- antifluorite Na$_{2}$O: r2SCAN average volume per atom 14 Å3/atom; vs experiment: volume 14.25 Å³/atom (diffraction)
- BaGe$_{2}$Pt$_{2}$ (P4/nmm): r2SCAN+rVV10 solar absorptance of a flat surface 38 %, second-highest principal plasma energy divided by the highest 1, average C$_{abs}$/V of a small sphere in water (λ = 400–700 nm) 27.9 μm² per μm³
- IInLi (Cmcm), wavelength: 610, thickness: 10: r2SCAN+rVV10, for the best-conducting or the mean polarisation energy ħω_pl of the lowest plasma resonance (highest-conductivity or mean polarisation) 3.67 eV
- Ag$_{3}$C$_{6}$IrN$_{6}$ (Im-3m): TASK excess of the minimum direct energy gap over E$_{g}$ (DFT, TASK functional) 0.04 eV